{"compound": "MgAl3B8", "space_group": "P6/mmm, No. 191", "method": "r²SCAN", "shear modulus G [GPa]": 125, "elastic modulus (E) [GPa]": 308}
{"compound": "β-Cu2V2O7", "space_group": "C2/c, No. 15", "experimental value": "Cu2V2O7 (Fdd2): ordered moment = 0.84 μB (for Cu, 5 K, neutron powder diffraction)", "method": "r2SCAN+U", "largest site-resolved magnetic moment [Bohr magnetons]": 0.72, "magnetization [T]": 0.00, "energy by which FM order is favored over the best competing order [meV per magnetic atom]": -8}
{"compound": "InGeSiP", "space_group": "Cc, No. 9", "method": "r²SCAN", "electronic contribution to the dielectric constant from r2SCAN": 13.39}
{"compound": "Pa5Ni4In", "space_group": "P4/m, No. 83", "method": "r²SCAN", "highest Γ-point phonon frequency without LO–TO splitting [cm-1]": 189}
{"compound": "SrBe(CN2)2", "space_group": "Pnma, No. 62", "method": "r2SCAN+rVV10", "crystallographic density D_x [g cm⁻³]": 2.90, "decomposition energy (negative if stable) [meV atom⁻¹]": 39, "atomisation energy per atom [eV per atom]": 5.85}
{"compound": "Li6CaPb2Bi", "space_group": "Immm, No. 71", "method": "r²SCAN", "calculated VBM–CBM gap [eV]": 0.0}
{"compound": "La3TaO7", "space_group": "Pnma, No. 62", "system": "temperature: 300", "method": "HSE06", "c-axis κ_l at room temperature obtained by solving the BTE at the HSE06 level [W m⁻¹ K⁻¹]": 2.04}
{"compound": "ScZrN2", "space_group": "P4/mmm, No. 123", "system": "spin-orbit: if heavy", "method": "r²SCAN", "phonon-limited resistivity along the most conductive direction at room temperature [μΩ·cm]": 15.99, "ratio of the largest to the smallest principal resistivity": 1.39, "r2SCAN Ziman electron-phonon resistivity at 77 K, SOC-corrected where applicable [μΩ·cm]": 1.34, "relative increase in electron-phonon resistivity with temperature at room temperature in r²SCAN (spin-orbit correction included, if any) [% per K]": 0.448, "electron Drude lifetime τ_D at room temperature from r2SCAN, with spin–orbit correction if any [fs]": 7.8, "plasma energy ħω_p calculated with r2SCAN, including any SOC shift [eV]": 5.95}
{"compound": "PtSnS3", "space_group": "R-3", "method": "r2SCAN+rVV10", "magnetization M [μ_B/atom]": 0.0}
{"compound": "ordered In0.2Al0.8N", "space_group": "Cc, No. 9", "experimental value": "In0.2Al0.8N (alloy, P63mc): band gap = 4.24 eV (film, along c, 300 K, spectroscopic ellipsometry)", "method": "HSE06", "calculated VBM–CBM gap [eV]": 4.1}
{"compound": "PbGa2O4(010)", "space_group": "Pnma, No. 62", "method": "PBEsol", "surface energy [J/m^2]": 0.1}
{"compound": "ScMgB4", "space_group": "Pmma, No. 51", "system": "spin-orbit: if heavy", "method": "r²SCAN", "line resistivity at 8 nm linewidth and 300 K (square cross-section, r2SCAN with any spin-orbit coupling correction) [μΩ·cm]": 18.7}